fluorite-type CoSi₂, +1.5% shear strain between [001] and [110] by GFN1-xTB (tight binding) (remark: without LO-TO splitting) => maximum zone-center phonon frequency (no LO-TO splitting) 339 cm-1
B1 PbSe by WC (remark: without LO-TO splitting) => maximum zone-center phonon frequency (no LO-TO splitting) 52 cm-1 [experiment: zone-centre TO phonon = 5.4 meV, or 43.6 cm⁻¹ (far-infrared reflection)]
ZrCuSi₂ (P4/nmm, No. 129), -3% biaxial strain in the (001) plane by PBE (remark: without LO-TO splitting) => maximum zone-center phonon frequency (no LO-TO splitting) 368 cm-1
LaYPt₄Si₄ (Cmmm, No. 65) by PET-OMAD-S (machine-learned potential) (remark: without LO-TO splitting) => maximum zone-center phonon frequency (no LO-TO splitting) 364 cm-1
cubic Na₃SbSe₄ by PBEsol (remark: without LO-TO splitting) => maximum zone-center phonon frequency (no LO-TO splitting) 248 cm-1
RuNi₃Si₈ (C2/m, No. 12) by PET-OMat-S (machine-learned potential) (remark: without LO-TO splitting) => maximum zone-center phonon frequency (no LO-TO splitting) 387 cm-1
monoclinic NiP₂ (C2/c, No. 15) by PBEsol (remark: without LO-TO splitting) => maximum zone-center phonon frequency (no LO-TO splitting) 461 cm-1
3C-SiC (F4̄3m, No. 216), +1.2% uniaxial strain along [001] by GFN1-xTB (tight binding) (remark: without LO-TO splitting) => maximum zone-center phonon frequency (no LO-TO splitting) 684 cm-1 [experiment: unstrained SiC (3C (zinc blende), F-43m): highest zone-centre phonon = 797.5 cm⁻¹ (292 K, FTIR reflectance)]
ZrW2TiSi4 (Pm) by MACE-MPA-0 (machine-learned potential) (remark: doubtful: it relaxed to a cell whose proportions differ from the given one's by over 8%; without LO-TO splitting) => maximum zone-center phonon frequency (no LO-TO splitting) 398 cm-1
MgCdSn₂O₆ (R3, No. 146), at 16 GPa by PBE (remark: without LO-TO splitting) => maximum zone-center phonon frequency (no LO-TO splitting) 675 cm-1
hexagonal Li3P (P63/mmc), +1% biaxial strain in the (11-20) plane, other dimensions held by MACE-MPA-0+D3(BJ) (machine-learned potential) (remark: without LO-TO splitting) => maximum zone-center phonon frequency (no LO-TO splitting) 490 cm-1
Al₅NP₄ (R3m, No. 160) by GFN1-xTB (tight binding) (remark: without LO-TO splitting) => maximum zone-center phonon frequency (no LO-TO splitting) 516 cm-1
In₄Te₂SeS (P3m1, No. 156), -3% biaxial strain in the (0001) plane by PBE+D3(BJ) (remark: without LO-TO splitting) => maximum zone-center phonon frequency (no LO-TO splitting) 251 cm-1
wurtzite Si₀.₅Ge₀.₅ (P6₃mc, No. 186), -1.2% uniaxial strain along [11-20] by PBEsol (remark: without LO-TO splitting) => maximum zone-center phonon frequency (no LO-TO splitting) 409 cm-1 [experiment: Si0.5Ge0.5 (diamond-type random alloy, Fd-3m): highest zone-centre phonon = 490 cm⁻¹ (film, 300 K, Raman scattering)]
KNaVNbO₆ (Pmmm, No. 47), on the lattice of KNaTaNbO6 by PBE (remark: without LO-TO splitting) => maximum zone-center phonon frequency (no LO-TO splitting) 695 cm-1
ZrVN (Pmn21) by MACE-MPA-0 (machine-learned potential) (remark: without LO-TO splitting) => maximum zone-center phonon frequency (no LO-TO splitting) 454 cm-1
wurtzite AlAs (P6₃mc, No. 186) by PBE+D3 (remark: without LO-TO splitting) => maximum zone-center phonon frequency (no LO-TO splitting) 358 cm-1 [experiment: AlAs (zinc blende, F-43m): highest zone-centre phonon = 363 cm⁻¹ (Raman)]
K2NiF4-type Ba₂PbO₄, at 15 GPa by PET-OMat-S (machine-learned potential) (remark: without LO-TO splitting) => maximum zone-center phonon frequency (no LO-TO splitting) 694 cm-1
ZrNCl, isolated sheet, +1.5% uniaxial strain in its plane, at right angles to a shortest lattice vector, other dimensions held by r2SCAN (remark: without LO-TO splitting) => maximum zone-center phonon frequency (no LO-TO splitting) 674 cm-1
NaHS (P2₁/m, No. 11), +1.8% shear strain between [001] and [010] by LDA (remark: without LO-TO splitting) => maximum zone-center phonon frequency (no LO-TO splitting) 2377 cm-1
PtMoSe₄ (P3̄m1, No. 164) by GFN1-xTB (tight binding) (remark: doubtful: it relaxed to a cell whose proportions differ from the given one's by over 8%; without LO-TO splitting) => maximum zone-center phonon frequency (no LO-TO splitting) 219 cm-1
LaLuO₂S (P3m1, No. 156), +0.75% biaxial strain in the (0001) plane by PBE (remark: without LO-TO splitting) => maximum zone-center phonon frequency (no LO-TO splitting) 676 cm-1
AgCdSb (F4̄3m, No. 216) by PBEsol (remark: without LO-TO splitting) => maximum zone-center phonon frequency (no LO-TO splitting) 134 cm-1
L10 FeNi, +2% biaxial strain in the (001) plane by EAM (force field) (remark: without LO-TO splitting) => maximum zone-center phonon frequency (no LO-TO splitting) 523 cm-1
sphalerite-type CdSe, +1.5% biaxial strain in the (111) plane by Stillinger-Weber (force field) (remark: without LO-TO splitting) => maximum zone-center phonon frequency (no LO-TO splitting) 255 cm-1 [experiment: unstrained CdSe (zincblende, F-43m): zone-centre TO phonon = 169 cm⁻¹ (300 K)]
Al₃PAs₂ (Imm2, No. 44) by GFN1-xTB (tight binding) (remark: without LO-TO splitting) => maximum zone-center phonon frequency (no LO-TO splitting) 404 cm-1
ordered ZnSe₀.₅Te₀.₅ (P3m1, No. 156) by revPBE (remark: without LO-TO splitting) => maximum zone-center phonon frequency (no LO-TO splitting) 192 cm-1
fcc LaH₃, -0.5% uniaxial strain along [110] by revPBE (remark: without LO-TO splitting) => maximum zone-center phonon frequency (no LO-TO splitting) 941 cm-1
Ti₃V₃C₂N₄ (C2/m, No. 12) by GFN1-xTB (tight binding) (remark: without LO-TO splitting) => maximum zone-center phonon frequency (no LO-TO splitting) 569 cm-1
ordered HgSe₀.₄Te₀.₆ (R3m, No. 160), +3% biaxial strain in the (001) plane by Stillinger-Weber (force field) (remark: without LO-TO splitting) => maximum zone-center phonon frequency (no LO-TO splitting) 196 cm-1
CdHgSSe (P3m1), -3% biaxial strain in the (0001) plane by PBEsol (remark: without LO-TO splitting) => maximum zone-center phonon frequency (no LO-TO splitting) 268 cm-1
PbZn₃Se₂Te₂ (Cm, No. 8) by MACE-MPA-0 (machine-learned potential) (remark: without LO-TO splitting) => maximum zone-center phonon frequency (no LO-TO splitting) 187 cm-1